Computed values

Within PET-OMat-S (machine-learned potential), tetragonal TiVMnFe (space group P4mm) is found to have an elastic stiffness c44 of 70.74 GPa, a Voigt-Reuss-Hill Poisson ratio ν_VRH of 0.293, a longitudinal sound velocity vl (polycrystalline) of 6.810 km s⁻¹, an aggregate shear-wave velocity VS of 3.682 km s⁻¹ and a Debye temperature derived from elastic moduli of 528.8 K.

A Zn-for-Al substitution in rhombohedral ScAlIn2O6 (space group R3) (1 in 4) was studied in DFT (PBE) (remark: doubtful: it includes the strain energy of another functional's geometry), where its substitutional energy equals 5.55 eV.

Within PET-MAD-S 1.6 (machine-learned potential), tetragonal LaB5C (space group P4mm) is found to have a Voigt–Reuss–Hill shear modulus of 112.4 GPa, an isotropic Young's modulus in the Voigt–Reuss–Hill (VRH) scheme of 277.2 GPa, an elastic stiffness c11 of 377.9 GPa, an elastic stiffness c12 of 50.22 GPa, an elastic stiffness c13 of 66.01 GPa and an elastic stiffness c33 of 442.8 GPa.

monoclinic ZrTiSi2 (space group P2_1/m) was studied in BLYP (remark: doubtful: it includes the strain energy of another functional's geometry), where its E_f equals -0.57 eV per atom.

Within DFT (PBE), the monoclinic Al4GeO8 (001) surface (space group C2/m) (15.2 Å film) is found to have an electron affinity (EA) of 4.68 eV.

Within DFT (PBE), a (001) slab of PtCu2Al2 (about 13 Å thick ({110} on the underlying tetragonal axes), with Ni for the outermost Cu) is found to have an electron work function of 4.19 eV.

orthorhombic Ba2SrHf2TiO9 (space group Cmmm) was studied in DFT (PBEsol), where its E_f equals -3.42 eV per atom.

the monoclinic NiAgCu2 (010) surface (space group P2_1/m) (6.6 Å film) was studied in DFT (PBE) (remark: doubtful), where its density of states N(E) averaged over approximately EF ± 0.2 eV equals 0.577 states/eV per atom.

A (110) film of TiSnS4 (about 8 Å thick (on the ordered crystal's own axes)) was studied in DFT (PBEsol), where its cell parameter a equals 7.133 Å, its b-axis length equals 7.133 Å, its average distance from each atom to its closest neighbor equals 2.384 Å and its distance between the outermost atomic planes equals 5.686 Å.

Within DFT (PBEsol), GeHfSiO6 (space group P2) is found to have an effective mass of electrons of 0.64 m₀.

Within r2SCAN+SOC, the orthorhombic TiTaSi4 (010) surface (space group Amm2) (7.1 Å film) is found to have a density of states N(E) averaged over approximately EF ± 0.2 eV of 0.405 states/eV per atom.

Within mBJ, tetragonal NaBiSO (space group I4_1md) is found to have an effective mass of electrons of 0.46 m₀.

Within DFT (PBEsol), a Se-for-P substitution in trigonal Al2NP (space group P3m1) (25% Se) is found to have a cell parameter a of 3.465 Å, a unit-cell edge length c of 5.861 Å, a doped-site bond distance d_avg, averaged over the 4 nearest neighbours of 2.419 Å and an atomic volume change ΔΩ/Ω0 of 1.972 %.

Within DFT (r2SCAN), an atomically thin sheet of orthorhombic CrAlO2Cl2 (space group Pmm2) (1 layer) is found to have a net spin moment of 0.50 μ_B/atom.

the monoclinic NiNbO4 (001) surface (space group P2/c) (9.9 Å film) was studied in hybrid DFT (HSE06) (remark: doubtful: this k-mesh is coarse for a metal), where its electron affinity (EA) equals 6.68 eV.

the trigonal Pt2Ni (0001) surface (space group P-3m1) (19.4 Å film) was studied in DFT (PBE) (remark: doubtful: it includes the strain energy of another functional's geometry), where its E_surf equals 0.95 J/m².

The (001) surface of perovskite MgGeO3 (space group Pnma) (9.9 Å film) was studied in DFT (PBEsol), where its electron affinity (EA) equals 4.82 eV.

Within DFT (LDA), the orthorhombic PdNiSi2 (110) surface (space group Pmm2) (9.1 Å film) is found to have a density of states N(E) averaged over approximately EF ± 0.2 eV of 0.258 states/eV per atom.

hexagonal CsVBr3 (space group P6_3/mmc) was studied in r2SCAN+D3(BJ) (remark: not the ground state), where its largest single-site spin moment (m_max) equals 2.576 Bohr magnetons. In experiments on CsVBr3 (P63/mmc), the ordered moment is 1.8 μB (CsNiCl3 type, for V, extrapolated to 0 K, neutron diffraction).

Within DFT (LDA), the cubic AgI (110) surface (space group Fm-3m) (6.3 Å film) is found to have an ionization potential of 5.06 eV.

An atomically thin sheet of monoclinic SnSSe (space group Cm) (1 layer) was studied in PBE+D3(BJ), where its E_f equals -0.37 eV per atom.

A N-for-O substitution (6-fold site) in tetragonal Sr2HfZrO6 (space group I4/m) (1 in 24) was studied in DFT (PBEsol), where its substitutional energy equals 5.66 eV.

the tetragonal Na4SnS4 (001) surface (space group P-42_1c) (3.5 Å film) was studied in DFT (PBE), where its electron affinity (EA) equals 3.49 eV.

the hexagonal Lu (10-10) surface (space group P6_3/mmc) (18.2 Å film) was studied in DFT (PBE), where its calculated band-gap energy equals 0.00 eV. When bulk Lu (P63/mmc) is measured, the band gap is 0 eV (a metal, no gap).